Within TM, HfNb2Mn in No. 71 is found to have a cell volume per atom of 16.7 Å³ per atom.
Within r2SCAN, Sr2PbO4-type cadmium stannate (-2.4% biaxial strain in the (100) plane) is found to have a calculated electronic band gap of 1.21 eV.
Within PBEsol, akimotoite (magnesium metasilicate) (remark: without LO-TO splitting) is found to have a highest optical phonon frequency at Γ of 773 cm^-1. When it is measured, the highest zone-centre phonon is 802 cm⁻¹ (powder, 293 K, Raman spectroscopy).
Sc3RuGaAl2Ge2 in Amm2 was studied in HSE06, where its D(E) averaged from about 0.2 eV below to about 0.2 eV above E_F equals 0.171 states/eV per atom.
Within r2SCAN, cubic Laves phase YbCo2 (+2% biaxial strain in the (001) plane) is found to have a net magnetization of 0.99 μB per atom.
Within mBEEF, cesium azide in No. 166 is found to have a cell volume per atom of 28.2 Å³ per atom.
Within LAK, Li2PbS3 in No. 44 is found to have a calculated electronic band gap of 1.45 eV.
ZrRuFeSn in F-43m was studied in PBEsol, where its cell volume per atom equals 15.6 Å³ per atom.
Zr3TaN in No. 221 was studied in HSE06 (remark: without LO-TO splitting), where its highest optical phonon frequency at Γ equals 516 cm^-1.
InScCu2O2Te2 in No. 99 was studied in r2SCAN, where its cell volume per atom equals 17.8 Å³ per atom.
CsCaIrH6 in No. 216 was studied in AK13, where its effective mass of electrons equals 1.98 m0.
Ga3Al2BAs6 in No. 156 (+1.6% biaxial strain in the (0001) plane, other dimensions held) was studied in r2SCAN, where its calculated smallest direct gap equals 0.243 eV.
Within B3PW91, Li2ZnSnSe2Te2 in No. 5 is found to have a cell volume per atom of 28.0 Å³ per atom.
B2 FeV (-3% biaxial strain in the (001) plane) was studied in LDA, where its net magnetization equals 0.00 μB per atom. In the lab, unstrained FeV (CuZn type, Pm-3m) shows a saturation moment per atom of 0.49 μB (0 K, ordered state).
MgCdSn2P2As2 in No. 1 was studied in HSE06, where its cell volume per atom equals 26.6 Å³ per atom.
Sc2SiGeS6 in No. 146 (on the lattice of Sc2SiGeSe6) was studied in rev-vdW-DF2, where its calculated smallest direct gap equals 1.462 eV.